When monoclinic Si8C7Ge (Pm, #6) (+1.5% uniaxial strain along [001]) is calculated with PBE, the longest distance from C to its first shell of neighbours is 2.016 Å and the mean transverse strain is -0.285 %.

When TiNbAlC (P-3m1) (+1.2% uniaxial strain along [1-100]) is calculated with LDA, the energy relative to the unstrained cell is 1.749 meV/atom and the uniaxial stress, positive in tension is 3.532 GPa.

When orthorhombic As3N5 (Imm2, #44) is calculated with PBEsol+D3(BJ), the hole mass (harmonic mean over directions) is 1.339 m_e.

We ran PBE on orthorhombic TaSi (Cmmm, #65) and found that its lowest optical phonon at the zone centre (negative if imaginary) is -106.1 cm⁻¹.

We ran r²SCAN+D3(BJ) on monoclinic W4Se3Te5 (Pm, #6) (+0.5% biaxial strain in the (001) plane) and found that its density of states within about 0.4 eV of the Fermi level is 0.219 states/eV per atom, its energy relative to the unstrained cell is 0.739 meV/atom and its mean in-plane stress, positive in tension is 0.973 GPa.

When hexagonal SnMn3 (P6_3/mmc, #194) (-1% biaxial strain in the (0001) plane) is calculated with PBEsol, the largest spin moment on one atom is 1.644 μB, the energy relative to the unstrained cell is 3.271 meV/atom and the mean in-plane stress, positive in tension is -3.757 GPa. In the lab, unstrained SnMn3 (P63/mmc) shows an ordered moment of 3 μB (for Mn, by neutron diffraction).

When orthorhombic SnPbSSe (Amm2, #38) (-3% uniaxial strain along [100], other dimensions held) is calculated with GLLB-SC (remark: doubtful), the hole mass (harmonic mean over directions) is 0.170 m_e.

We ran BLYP on hexagonal Co2Pd2GeSi (P-6m2, #187) (remark: not the ground state; doubtful: it includes the strain energy of another functional's geometry) and found that its energy of formation is 0.12 eV/atom.

When orthorhombic ReMnO5 (Pnma, #62) is calculated with r2SCAN, the largest spin moment on one atom is 3.680 μB.

When orthorhombic Ga3P2N (Cmc2_1, #36) is calculated with HSE06@PBE, the calculated band gap is 2.41 eV.

We ran PBEsol on TlGaPAs (P3m1) (-1% uniaxial strain along [0001]) and found that its mean transverse strain is 0.237 %.

We ran PBE on orthorhombic scandium orthotantalate (Cmc2_1, #36) (remark: doubtful) and found that its hole mass (harmonic mean over directions) is 1.505 m_e.

We ran r2SCAN on tetragonal Zr2PbCaO6 (I-42m, #121) (on the lattice of SrPbZr2O6) and found that its calculated smallest direct gap is 3.767 eV.

When trigonal AlCoCu2 (P-3m1, #164) (+1.5% uniaxial strain along [0001]) is calculated with PBE, the net moment is 0.00 μB/atom.

We ran PBEsol on monoclinic Nb2Zr3O10 (C2/m, #12) (-0.8% uniaxial strain along [100]) and found that its longest distance from O to its first shell of neighbours is 2.553 Å and its mean transverse strain is 0.317 %.

When trigonal NiCo8Mo (P3m1, #156) is calculated with PBEsol, the volume is 10.9 Å³/atom.

We ran r2SCAN on fluorite titanium(IV) oxide and found that its energy relative to the P21/c structure is 243.1 meV/atom.

We ran PET-OMat-S+D3(BJ) (machine-learned potential) on trigonal In8Te3Se3S2 (P3m1, #156) (+2.4% uniaxial strain along [1-100]) and found that its volume is 31.1 Å³/atom.

We ran PBE on trigonal W3Zr2NbN6 (P3m1, #156) and found that its density is 11.55 g/cm³, its mean distance to the nearest neighbour is 2.185 Å, its lattice constant a is 3.134 Å, its lattice constant c is 15.39 Å and its mean distance from the W site to its first shell of neighbours is 2.184 Å.

When Sn6C5Ge (Cm) is calculated with PET-OMat-S (machine-learned potential), the lowest optical phonon at the zone centre (negative if imaginary) is 61.95 cm⁻¹.

We ran PBE on orthorhombic Li3NaH4 (Pmmm, #47) (-1.5% biaxial strain in the (100) plane) and found that its hole mass (harmonic mean over directions) is 0.668 m_e, its energy relative to the unstrained cell is 1.480 meV/atom and its mean in-plane stress, positive in tension is -1.375 GPa.

We ran r2SCAN on RuWO5 (Amm2) (+2.25% biaxial strain in the (010) plane, other dimensions held) and found that its density of states within about 0.2 eV of the Fermi level is 0.284 states/eV per atom, its energy relative to the unstrained cell is 21.83 meV/atom and its mean in-plane stress, positive in tension is 11.80 GPa.

When rhombohedral FeAgC2O6 (R-3, #148) is calculated with PET-OMat-S (machine-learned potential) (remark: not the ground state), the volume is 11.3 Å³/atom.

We ran PBE+D3(BJ) on monoclinic Sb4SeTe5 (Cm, #8) (at 4 GPa) and found that its lattice constant a is 14.71 Å, its lattice constant b is 4.114 Å, its lattice constant c is 9.083 Å, its density is 7.287 g/cm³, its mean distance to the nearest neighbour is 2.846 Å and its shortest distance from Sb to its first shell of neighbours is 2.690 Å.